{"compound": "CdPb3S4", "space_group": "R3m", "system": "at 0.5 GPa", "method": "r2SCAN", "volume [Å³/atom]": 31.6}
{"compound": "IrRh2Pt", "space_group": "I4/mmm", "method": "MACE-MPA-0 (machine-learned potential)", "volume [Å³/atom]": 14.5}
{"compound": "LaNi3Cu2", "space_group": "Cmmm", "method": "r²SCAN+rVV10", "volume [Å³/atom]": 14.2}
{"compound": "Sc3Co6CdIn2", "space_group": "C2/m", "method": "PET-OMat-S (machine-learned potential)", "volume [Å³/atom]": 14.9}
{"compound": "3R-WS2", "space_group": "R3m", "system": "-1.6% uniaxial strain along [1-100]", "experimental value": "unstrained WS2 (R3m): volume 17.74 Å³/atom (diffraction)", "method": "optB88-vdW", "volume [Å³/atom]": 18.1}
{"compound": "Ti2MoC2Si", "space_group": "P63mc", "method": "PET-OMAD-S (machine-learned potential)", "volume [Å³/atom]": 11.6}
{"compound": "YScF6", "space_group": "Fm-3m", "method": "r²SCAN+D3(BJ)-ATM", "volume [Å³/atom]": 18.3}
{"compound": "Rb2HgGeSe4", "space_group": "I-42m", "method": "HSE12", "volume [Å³/atom]": 30.5}